Zn5MgSe6 in P3m1, +1.6% biaxial strain in the (10-10) plane by CHGNet 0.3.0 (machine-learned potential) → volume 24.6 Å³ per atom
Mg2HgSSe2 in Imm2 by MACE-MPA-0 (machine-learned potential) → volume 27.2 Å³ per atom
Sn3GeSi2N8 in Pm, -0.75% biaxial strain in the (010) plane by PET-OMat-S+D3(BJ) (machine-learned potential) → volume 13.5 Å³ per atom
TaNbN2 in P-6m2, +2.4% uniaxial strain along [1-100] by PBE → volume 11.1 Å³ per atom
GaSc3N4 in P4/mmm by PBE → volume 11.2 Å³ per atom
PbSnTe2 in Pmma by r2SCAN → volume 34.2 Å³ per atom
KF in Fm-3m by PBE+D3 → volume 19.6 Å³ per atom [measured: volume 19.11 Å³/atom (diffraction)]
NiPtTe2 in R3m by LDA → volume 20.4 Å³ per atom
AlB3N4 in Imm2 by GFN1-xTB (tight binding) (remark: doubtful: it relaxed to a cell whose proportions differ from the given one's by over 8%) → volume 11.6 Å³ per atom
Ga5PSb4 in P4/mmm by PET-OMat-S (machine-learned potential) → volume 22.3 Å³ per atom
WNbC2 in P-6m2 by PBE → volume 12.6 Å³ per atom
TaZr2C3 in P-6m2 by PBEsol → volume 14.2 Å³ per atom
SnCuNi2 in P-6m2 by PBE → volume 15.6 Å³ per atom [measured: SnCuNi2 (Fm-3m): volume 13.05 Å³/atom (diffraction)]
HfO2 in Pca2_1, -1% uniaxial strain along [100] by PBE → volume 11.2 Å³ per atom [measured: unstrained HfO2 (P21/c): volume 11.53 Å³/atom (diffraction)]
Zn2SeTe in R3m by LDA → volume 24.6 Å³ per atom
HfWCTi in R3m by MACE-MPA-0 (machine-learned potential) → volume 15.1 Å³ per atom